DFT results

Calculations on CrPt7 (space group I4/mmm) (-1.5% strain applied along the [001] axis) with SevenNet-l3i5 (machine-learned potential) yield an energy difference ΔE with respect to the unstrained lattice of 1.381 meV per atom and an applied uniaxial stress (σ > 0 for tension) of -1.872 GPa. Calculations on VFeCo6 (space group P-6m2) with DFT (PBEsol) (remark: doubtful) yield a transverse elastic wave velocity in the polycrystal of 3.536 km s⁻¹ and a Θ_D (elastic) of 531.1 K. With r²SCAN+rVV10, we obtain for SbInPAs (space group R3m) (at 2 gigapascals) an atomic volume of 28.5 A^3/atom. Calculations on MgIn2HfO6 (space group R-3) (-1.5% [1-100] uniaxial strain, lateral dimensions fixed) with DFT (PBEsol) (remark: doubtful) yield a harmonic average of the effective mass of holes over crystal directions of 1.590 m₀. Calculations on TaSi3C4 (space group Amm2) (at 6 gigapascals) with DFT (r2SCAN) yield a density of states within about 0.2 eV of the Fermi energy of 0.234 states/eV per atom. Calculations on Cu2MnSiSSe3 (space group Cm) with DFT (PBEsol) (remark: doubtful) yield an effective mass of electrons of 1.84 m₀. With DFT (r2SCAN), we obtain for ordered Sn0.5Si0.5O2 (space group P312) (biaxially strained by +1.5% in the (0001) plane) an out-of-plane strain normal to (0001) of -0.887 %. With HSE06+D3, we obtain for C3H8ClNO4 (space group P21/c) (at 1 gigapascals) a computed VBM–CBM gap of 8.33 eV. Calculations on Ti4Mn3Rh (space group P4/mmm) with DFT (r2SCAN) yield an E_form of -0.32 eV per atom. Calculations on ScVTa2O8 (space group P2) with HSEsol yield a net spin moment of 0.17 μ_B/atom. With HSE06+D3, we obtain for C5H5Cl3Ti (space group P21/m) (at 1.5 gigapascals) a computed VBM–CBM gap of 3.82 eV. With AM05, we obtain for Sr2CoAl (space group R3m) (on the lattice of Sr2PdAl) a density of states within about 0.2 eV of the Fermi energy of 0.977 states/eV per atom and a Fermi velocity averaged over the Fermi surface of 3.029 10⁵ m/s. Calculations on RbLiCuAs (space group P21/m) (biaxially strained by +3% in the (001) plane) with hybrid DFT (HSE06) yield an a-axis lattice constant of 6.521 angstrom, a lattice parameter b of 5.127 angstrom, a length of lattice vector c of 6.439 angstrom, a theoretical density of 3.576 g/cm³, a mean distance to the closest neighbouring atom of 2.665 angstrom and a minimum first-shell distance around Rb of 3.334 angstrom. With rVV10, we obtain for AlGa3Sn4Te4 (space group Pm) a density of states within about 0.4 eV of the Fermi energy of 0.173 states/eV per atom. Calculations on SrPd2AsP3 (space group Imm2) (+1.6% biaxial (010) strain at constant perpendicular cell length) with mBEEF yield a computed VBM–CBM gap of 0.00 eV. Experimentally, Fe3Sn (P63/mmc) has a volume of 13.98 Å³/atom (diffraction). Calculations on Fe3Sn (space group P63/mmc) with DFT (PBEsol) yield an atomic volume of 13.2 A^3/atom. Calculations on Sc4CoCu3 (space group P4/mmm) (-3.6% biaxial (001) strain at constant perpendicular cell length) with MACE-MPA-0 (machine-learned potential) yield an energy difference ΔE with respect to the unstrained lattice of 29.48 meV per atom and a ⟨σ_∥⟩ (tension positive) of -8.458 GPa. Calculations on Sr2V2O7 (space group C2/m) with DFT (r2SCAN) yield a harmonic average of the effective mass of holes over crystal directions of 2.933 m₀. With PET-MAD-S 1.6 (machine-learned potential), we obtain for TaMo3Ru10Co2 (space group I4/mmm) an atomic volume of 13.7 A^3/atom. Calculations on CdClI (space group P21/m) (+3.6% [001] uniaxial strain, lateral dimensions fixed) with GLLB-SC yield a computed lowest direct band-gap energy E_dir of 3.817 eV. Measurements on MnS (α, Fm-3m) at ambient pressure find an ordered moment of 5 μB (for Mn, low temperature, neutron diffraction). With DFT (r2SCAN), we obtain for MnS (space group P42/mnm) (at 2.5 gigapascals) a harmonic average of the effective mass of holes over crystal directions of 1.753 m₀ and a largest local magnetic moment (spin contribution) of 3.984 μ_B. With hybrid DFT (HSE06), we obtain for In3AlGaP2As3 (space group Pm) (-2.4% uniaxial strain along [001]) a computed lowest direct band-gap energy E_dir of 1.133 eV, an energy difference ΔE with respect to the unstrained lattice of 5.273 meV per atom and an applied uniaxial stress (σ > 0 for tension) of -2.858 GPa. Calculations on V5S2Se4Te4 (space group P3m1) with rev-vdW-DF2 yield a density of states within about 0.4 eV of the Fermi energy of 0.783 states/eV per atom, a spin polarization around the Fermi energy of 20.58 % and a largest local magnetic moment (spin contribution) of 1.025 μ_B. With WC, we obtain for Hf2CuAs4 (space group P-4m2) a density of states within about 0.2 eV of the Fermi energy of 0.211 states/eV per atom.